First-principles data

NaCuZnSnSe4 in I-4; HISS; calculated minimum direct band gap: 1.858 eV; hole effective mass (harmonic mean over directions): 0.486 m_e
2H-MoTe2 in P63/mmc, +0.75% uniaxial strain along [1-100]; rev-vdW-DF2; calculated minimum direct band gap: 0.976 eV [observed: unstrained MoTe2 (P63/mmc): smallest direct gap = 1.03 eV (room-temperature photoluminescence)]
BaCu2TiTe3Se in P1; rev-vdW-DF2; calculated minimum direct band gap: 0.752 eV
HfSi2GeO8 in Cmm2; DFT (LDA); calculated minimum direct band gap: 2.659 eV
ordered TeOI3.5Br0.5 in P1; sX-LDA; calculated minimum direct band gap: 2.079 eV
ordered Mg0.5Zn0.5O in P3m1, uniaxial strain ε = +4.5% along [0001]; DFT-PBEsol; calculated minimum direct band gap: 1.618 eV [observed: Mg0.5Zn0.5O (alloy, P63mc): band gap = 4.5 eV (film)]
barium fluorogermanate (BaGeF6) in Fm-3m; DFT-HSE06; calculated minimum direct band gap: 8.672 eV
AlBr2I in P-1, at 2 GPa; HSE06+D3(BJ); calculated minimum direct band gap: 4.692 eV
α-lead difluoride; RS-DDH; calculated minimum direct band gap: 6.710 eV [observed: PbF2 (CaF2 type, Fm-3m): band gap = 5.0 eV (approximate)]
ordered Ba2AsCl0.5Br0.5 in P2/m; DFT-HSE06; calculated minimum direct band gap: 1.840 eV
NaBeP in P4/nmm; DFT-HSE06; calculated minimum direct band gap: 2.292 eV
ordered Al1.5Ga0.5CO in Fmm2; r²SCAN+SOC; calculated minimum direct band gap: 1.735 eV
ordered In0.5Ga0.5N in R3m, (0001) in-plane biaxial strain of +2%, no out-of-plane cell relaxation; HLE17; calculated minimum direct band gap: 0.516 eV [observed: In0.5Ga0.5N (alloy, wurtzite, P63mc): band gap = 1.75 eV (film, 295 K, optical absorption)]
RbCuTe in P-6m2, constrained to the KCuTe lattice; TASK; calculated minimum direct band gap: 1.797 eV
ordered Sc0.75Ga0.25N in I4/mmm; DFT-HSE06; calculated minimum direct band gap: 1.622 eV
ordered Cs0.5K1.5AuAs in Pm; r²SCAN50; calculated minimum direct band gap: 3.446 eV
Cd6TiO8 in Fm-3m; r²SCAN+D3(BJ); calculated minimum direct band gap: 0.855 eV
Pb3SnS4 in Amm2, +0.8% biaxial strain in the (001) plane; r²SCAN-L; calculated minimum direct band gap: 1.246 eV
zincblende magnesium selenide, biaxially strained by -1.2% in the (111) plane; GLLB-SC; calculated minimum direct band gap: 5.012 eV [observed: unstrained MgSe (zincblende, F-43m): band gap = 4.0 eV]
ordered In1.5Al0.5O3 in P-6m2, uniaxial strain ε = +0.8% along [11-20]; DFT-HSE06; calculated minimum direct band gap: 3.231 eV; energy difference ΔE with respect to the unstrained lattice: 0.374 meV atom⁻¹; stress along the uniaxial loading direction (positive for tension): 1.278 GPa
zinc hexafluorostannate (ZnSnF6) in P312; DFT-PBEsol; calculated minimum direct band gap: 3.964 eV
Sr2CN2I2 in C2/m; DFT-r2SCAN; calculated minimum direct band gap: 4.587 eV
scandium sesquisulfide (Sc2S3) in R-3; DFT-PBEsol; calculated minimum direct band gap: 1.626 eV [observed: Sc2S3 (Fddd): band gap = 2.8 eV]
MgGaBi in F-43m; DFT-HSE06; calculated minimum direct band gap: 0.487 eV; hole effective mass (harmonic mean over directions): 0.079 m_e
BaLaS2F in P4/nmm, biaxially strained by +1% in the (100) plane; PBEsol+D3(BJ); calculated minimum direct band gap: 0.170 eV
ordered Si0.5Ge0.5 in Imm2; evGW0@r²SCAN; calculated minimum direct band gap: 0.794 eV
1T-hafnium disulphide in P-3m1, biaxially strained by -0.75% in the (0001) plane; HSE06+D3(BJ); calculated minimum direct band gap: 2.769 eV
bismuth selenide bromide (BiSeBr) in P2_1/m; DD-r²SCANH+SOC; calculated minimum direct band gap: 1.904 eV [observed: BiSeBr (Pnma): smallest direct gap = 1.54 eV (film, room-temperature photoluminescence peak)]
2H-tungsten(IV) selenide, uniaxial strain ε = -2% along [0001]; HSE06+D3(BJ); calculated minimum direct band gap: 1.896 eV [observed: unstrained WSe2 (P63/mmc): smallest direct gap = 1.62 eV (300 K, piezoreflectance)]
InAl5P6 in C222; DFT (LDA); calculated minimum direct band gap: 1.545 eV
cubic monocalcium silicate perovskite in Pm-3m, biaxially strained by +4.5% in the (110) plane; DFT-PBEsol; calculated minimum direct band gap: 3.509 eV
PbMgSSe in C2/m; N12-SX; calculated minimum direct band gap: 1.684 eV